Ag2S2Se2SiZn [Fmm2], lattice parameters set to Ag2ZnGeS2Se2 values | PBEsol | lowest optical-branch frequency at the BZ center (negative for an imaginary mode): 43.19 cm-1
Ba2PdRh [R3m], uniaxial [1-100] strain of +2.25%, laterally clamped | PBEsol | lowest optical-branch frequency at the BZ center (negative for an imaginary mode): 48.88 cm-1
O6SiSn2Ti [R3], lattice parameters set to Sn2HfSiO6 values | r2SCAN+rVV10 | lowest optical-branch frequency at the BZ center (negative for an imaginary mode): 109.6 cm-1
AgAuSn [F-43m] | SevenNet-0 (machine-learned potential) | lowest optical-branch frequency at the BZ center (negative for an imaginary mode): 83.21 cm-1
InTa7 [Fm-3m] | PET-MAD-S 1.6 (machine-learned potential) | lowest optical-branch frequency at the BZ center (negative for an imaginary mode): 68.17 cm-1
MoO8Ta2 [Cmm2] | r2SCAN | lowest optical-branch frequency at the BZ center (negative for an imaginary mode): -331.9 cm-1 | ε_∞ (isotropic average): 5.434 | static refractive index n(0) averaged over directions: 2.331
F6GaTl [R-3] | r2SCAN+D3(BJ)-ATM | lowest optical-branch frequency at the BZ center (negative for an imaginary mode): 119.1 cm-1 | ε_∞ (isotropic average): 2.571 | static refractive index n(0) averaged over directions: 1.603 | optical anisotropy Δn (n_e − n_o): 0.023
AgI2Tl [I4/mcm], P = 4 GPa | r2SCAN | lowest optical-branch frequency at the BZ center (negative for an imaginary mode): 27.77 cm-1 | mean phonon thermal conductivity κ_ph at a temperature of 300 K: 0.506 W/m-K | phonon thermal conductivity κ_ph in the plane normal to c at room temperature: 0.492 W/m-K | lattice thermal conductivity in the c direction at room temperature: 0.534 W/m-K | mean phonon thermal conductivity κ_ph at room temperature, excluding phonon-isotope scattering: 0.506 W/m-K; vs experiment: AgI2Tl (I4/mcm) at ambient pressure: thermal conductivity 0.248 W/(m K) (polycrystal, 300 K), thermal conductivity 0.25 W/(m K) (polycrystal, 300 K)
Al3VZr2 [R-3m], +1.2% uniaxial strain parallel to [0001] | r2SCAN | lowest optical-branch frequency at the BZ center (negative for an imaginary mode): 142.7 cm-1
CuAl2-type NiTa2 | HSE06 | lowest optical-branch frequency at the BZ center (negative for an imaginary mode): 62.75 cm-1
Ag2Ti [P4/nmm] | LDA | lowest optical-branch frequency at the BZ center (negative for an imaginary mode): 78.17 cm-1
MnFeAl2 [P4/mmm], +2% biaxial strain in the (100) plane | HSE06 | lowest optical-branch frequency at the BZ center (negative for an imaginary mode): 148.2 cm-1
AlAsRu [P4/nmm] | MACE-MPA-0 (machine-learned potential) | lowest optical-branch frequency at the BZ center (negative for an imaginary mode): 87.23 cm-1
Ge7Si3 [R3m] | PBEsol | lowest optical-branch frequency at the BZ center (negative for an imaginary mode): 50.29 cm-1
SO2 [P1], at 1 GPa | r2SCAN+D3(BJ) | lowest optical-branch frequency at the BZ center (negative for an imaginary mode): 73.26 cm-1
Zn2AsBr [I-42d] | PBEsol | lowest optical-branch frequency at the BZ center (negative for an imaginary mode): 41.68 cm-1
MgSnF6 (magnesium hexafluorostannate) [Fm-3m] | PET-MAD-S 1.6 (machine-learned potential) | lowest optical-branch frequency at the BZ center (negative for an imaginary mode): -54.21 cm-1
PtGe2 (platinum digermanide) [Fm-3m], lattice parameters set to PtSn2 values | rev-vdW-DF2 | lowest optical-branch frequency at the BZ center (negative for an imaginary mode): 70.27 cm-1
AlBN2 [P-4m2], P = 10 GPa | PBEsol | lowest optical-branch frequency at the BZ center (negative for an imaginary mode): 424.6 cm-1 | mean phonon thermal conductivity κ_ph at a temperature of 300 K: 169.9 W/m-K | phonon thermal conductivity κ_ph in the plane normal to c at room temperature: 181.1 W/m-K | lattice thermal conductivity in the c direction at room temperature: 147.6 W/m-K | mean phonon thermal conductivity κ_ph at room temperature, excluding phonon-isotope scattering: 174.0 W/m-K
ZnTe (zinc telluride) [P6_422], +1.5% uniaxial strain parallel to [0001] | WC | lowest optical-branch frequency at the BZ center (negative for an imaginary mode): 43.61 cm-1
CrSi2 (chromium disilicide) [I4/mmm] | SevenNet-0 (machine-learned potential) | lowest optical-branch frequency at the BZ center (negative for an imaginary mode): 232.9 cm-1
AlBGa2P4 [P3m1], +3% isotropic strain within the (10-10) plane | r2SCAN | lowest optical-branch frequency at the BZ center (negative for an imaginary mode): 76.47 cm-1
CaCu2SiSe2Te2 [C2] | PBEsol (remark: doubtful: it relaxed to a cell whose proportions differ from the given one's by over 8%) | lowest optical-branch frequency at the BZ center (negative for an imaginary mode): 44.95 cm-1 | ε_∞ (isotropic average): 11.08 | static refractive index n(0) averaged over directions: 3.329
D019 Ni3Sn, -1.6% isotropic strain within the (10-10) plane | r2SCAN | lowest optical-branch frequency at the BZ center (negative for an imaginary mode): 100.2 cm-1
NbInO2 [R-3m], on the lattice of VInO2 | r2SCAN | lowest optical-branch frequency at the BZ center (negative for an imaginary mode): -28.16 cm-1
Co3Ni2 [R-3m] | MACE-MPA-0 (machine-learned potential) | lowest optical-branch frequency at the BZ center (negative for an imaginary mode): 90.26 cm-1
ordered CdGe0.5Si0.5As2 [I-4], P = 6 GPa | r2SCAN | lowest optical-branch frequency at the BZ center (negative for an imaginary mode): 37.08 cm-1
Ta2WO8 [Cm] | r2SCAN | lowest optical-branch frequency at the BZ center (negative for an imaginary mode): -185.3 cm-1
Hf2RuCu [Fm-3m] | HSE06 | lowest optical-branch frequency at the BZ center (negative for an imaginary mode): 121.2 cm-1
Cu2FeNi [I-4m2] | r2SCAN | lowest optical-branch frequency at the BZ center (negative for an imaginary mode): 182.2 cm-1
NaBiW2O8 (sodium bismuth tungstate) [I-4] | r2SCAN | lowest optical-branch frequency at the BZ center (negative for an imaginary mode): 63.29 cm-1
YRhF6 [R-3] | r2SCAN | lowest optical-branch frequency at the BZ center (negative for an imaginary mode): 118.2 cm-1 | ε_∞ (isotropic average): 2.563 | static refractive index n(0) averaged over directions: 1.601